DFT results

formula & space group & system & lab value & method & result \\
\hline
Y3Pt3As2 & P-62m & - & - & r²SCAN & average volume per atom 20 Å³/atom \\
CrTi2O5 & Cmmm & - & CrTi2O5 (C2/c): volume 10.37 Å³/atom (diffraction) & r2SCAN+U & average volume per atom 13 Å³/atom \\
Sc2Zr6In & P3m1 & - & - & r²SCAN & ΔE_f -0.1 eV/atom \\
Pd3S4Cl2 & C2/m & - & - & r²SCAN & ρ 4.40 g cm⁻³; E_compound − E_competing phases 30 meV per atom; cohesive energy (E_coh) 3.39 eV/atom \\
MnFeO3 & P-1 & start: HSE06 & - & G0W0 from HSE06 & QP energy gap E_g from HSE06-based G0W0 2.45 eV; minimum direct quasiparticle gap within a single spin channel (G_0W_0, HSE06 starting point) 2.58 eV; splitting between majority- and minority-spin conduction band edges in HSE06-based G0W0 1.90 eV; valence band edge spin splitting (HSE06+G0W0) 0.98 eV \\
NiCoO(CN2) & Pmn21 & - & - & r²SCAN & ρ 5.02 g cm⁻³; E_compound − E_competing phases 117 meV per atom; cohesive energy (E_coh) 5.19 eV/atom \\
orthorhombic perovskite CsSrCl3 & - & - & - & r2SCAN+rVV10 & calculated minimum direct energy gap 5.90 eV \\
K4H2Se & R-3m & - & - & r2SCAN+rVV10 & calculated VBM–CBM gap 3.0 eV \\
CaHBO3 & P21 & - & CaHBO3 (P21/c): volume 10.61 Å³/atom (diffraction) & HSE & average volume per atom 11 Å³/atom \\
Li4HgAs2 & Ima2 & - & - & r²SCAN & ΔE_f -0.6 eV/atom \\
Al2O2ClF & P21/m & - & - & vdW-DF-cx & ΔE_f -2.9 eV/atom \\
Sr2InBSe5 & Pmc21 & - & - & r²SCAN & net magnetic moment μ 0.0 μB/atom \\
Na(HF)2F·H2O & Cc & - & - & HSE & calculated VBM–CBM gap 8.1 eV \\
Zn3NiS4 & R3m & - & - & r²SCAN & net magnetic moment μ 0.0 μB/atom \\
Cs3CrSe3 & P63/mcm & - & - & GGA-PBE & calculated VBM–CBM gap 0.8 eV \\
Co3Ni & Pmmn & - & - & r²SCAN & maximum local moment m_max 1.94 Bohr magnetons; saturation magnetisation μ_0M_s 1.65 T; Fermi-level spin polarization magnitude 51 %; ferromagnetic stabilization energy relative to the lowest competing magnetic order 123 meV per magnetic atom \\
Y2Tl & P63/mmc & - & - & r²SCAN & maximum local moment m_max 0.39 Bohr magnetons; saturation magnetisation μ_0M_s 0.13 T; Fermi-level spin polarization magnitude 80 %; ferromagnetic stabilization energy relative to the lowest competing magnetic order 22 meV per magnetic atom \\
FeVO4 & F-43m & - & FeVO4 (P-1): formation enthalpy -277.72 kcal/mol, or -2.0072 eV/atom (298 K) & GGA-PBE & ΔE_f -1.9 eV/atom \\
Rh2HfSi & P63/mmc & - & - & GGA-PBE & net magnetic moment μ 0.0 μB/atom \\
Mg2Co3O6 & C2/m & - & - & r²SCAN & average volume per atom 9 Å³/atom \\
CsBiS2 & R-3m & - & - & a fit to the RPA's screening (on r2SCAN's bands) & range-separation parameter of the model dielectric function 1.19 Å⁻¹ \\
Pb7Te6I2 & P1 & - & - & GGA-PBEsol & ΔE_f -0.4 eV/atom \\
CeWFeB6 & Imm2 & - & - & r²SCAN & G 180 GPa; elastic modulus 427 GPa \\
BaMnBiAs & I4/mmm & - & - & r²SCAN & ΔE_f -0.9 eV/atom \\